Relaxed structures from a DFT study of interstitial Li in InSe (R3m)

They can include metastable forms and reference structures, such as a clean host or a free molecule. Learned potentials proposed many of the starting structures, and made any amorphous part.

A periodic cell (24 In and 24 Se atoms), relaxed in DD-RSH-CAM with forces of up to 0.11 eV/Å left:
48
Lattice="-8.0384 2.3205 -8.4174 -2.0096 -8.1217 -8.4174 -10.048 1.1602 8.4174" pbc="T T T"
In -10.045 -5.795 -14.06
Se -10.055 -3.474 -12.803
Se -10.063 -5.8 -9.714
Se -6.035 -5.797 -9.712
Se -12.071 -2.312 -9.699
Se -8.052 -2.31 -9.709
In -12.065 -4.635 -8.451
In -8.052 -4.636 -8.463
In -16.083 -4.636 -8.434
In -10.064 -1.151 -8.446
In -8.033 -4.631 -5.654
In -4.021 -4.631 -5.651
In -6.026 -1.158 -5.651
In -16.077 -4.636 -5.631
In -12.049 -4.64 -5.648
In -14.059 -1.155 -5.614
In -10.046 -1.151 -5.644
Se -14.058 -5.796 -4.387
Se -10.033 -5.79 -4.389
Se -6.025 -5.796 -4.394
Se -16.074 -2.316 -4.373
Se -12.041 -2.325 -4.38
Se -8.034 -2.314 -4.392
Se -4.01 -2.311 -4.393
Se -14.065 1.177 -4.382
Se -10.044 1.168 -4.386
Se -6.029 1.156 -4.385
Se -12.055 -4.639 -1.285
Se -8.049 -4.638 -1.276
Se -14.078 -1.154 -1.289
Se -10.056 -1.156 -1.282
Se -6.036 -1.163 -1.281
Se -2.018 -1.152 -1.287
Se -16.082 2.338 -1.285
Se -12.067 2.325 -1.281
In -14.071 -3.478 -0.04
In -10.055 -3.474 -0.019
In -6.043 -3.481 -0.015
In -16.09 0.012 -0.039
In -12.068 0.002 -0.03
In -8.044 0.004 -0.033
In -4.03 0.005 -0.033
In -10.049 -3.477 2.784
In -12.05 0.009 2.771
In -8.037 0.012 2.771
In -4.017 0.004 2.769
Se -10.041 -1.154 4.031
In -10.059 1.165 8.39

A periodic cell (24 In, 1 Li and 24 Se atoms, net moment 1 μB), relaxed in HSE06 with forces of up to 0.13 eV/Å left:
49
Lattice="-8.0384 2.3205 -8.4174 -2.0096 -8.1217 -8.4174 -10.048 1.1602 8.4174" pbc="T T T"
In -10.062 -5.815 -14.118
Se -10.057 -3.482 -12.875
Se -10.058 -5.827 -9.762
Se -6.062 -5.797 -9.764
Se -12.148 -2.378 -9.804
Se -8.172 -2.251 -9.726
In -16.07 -4.653 -8.461
In -12.083 -4.684 -8.514
In -8.073 -4.593 -8.538
In -10.238 -1.01 -8.482
In -13.931 -1.16 -8.249
In -3.995 -4.67 -5.78
In -8.045 -4.645 -5.768
In -6.063 -1.159 -5.753
In -16.083 -4.65 -5.676
In -12.046 -4.617 -5.721
In -9.961 -1.137 -5.691
In -14.036 -1.193 -5.496
Se -10.034 -5.8 -4.48
Se -6.022 -5.789 -4.516
Se -4.022 -2.339 -4.52
Se -14.043 -5.792 -4.445
Se -7.905 -2.425 -4.366
Se -16.123 -2.348 -4.383
Se -11.963 -2.344 -4.394
Se -6.041 1.133 -4.447
Se -14.047 1.197 -4.413
Se -10.052 1.187 -4.406
Li -6.006 -3.537 -2.929
Se -1.971 -1.064 -1.437
Se -12.02 -4.628 -1.338
Se -14.109 -1.157 -1.337
Se -10.063 -1.162 -1.33
Se -6.017 -1.236 -1.271
Se -16.072 2.344 -1.323
Se -12.09 2.289 -1.332
Se -7.952 -4.599 -1.204
In -12.057 -6.946 -0.073
In -14.075 -3.499 -0.135
In -10.039 -3.462 -0.05
In -16.158 0.002 -0.112
In -12.094 -0.025 -0.078
In -8.054 -0.015 -0.077
In -3.974 -0.011 -0.106
In -10.048 -3.476 2.733
In -3.994 -0.066 2.68
In -12.015 0.023 2.708
In -8.024 -0.006 2.707
Se -10.031 -1.15 3.979
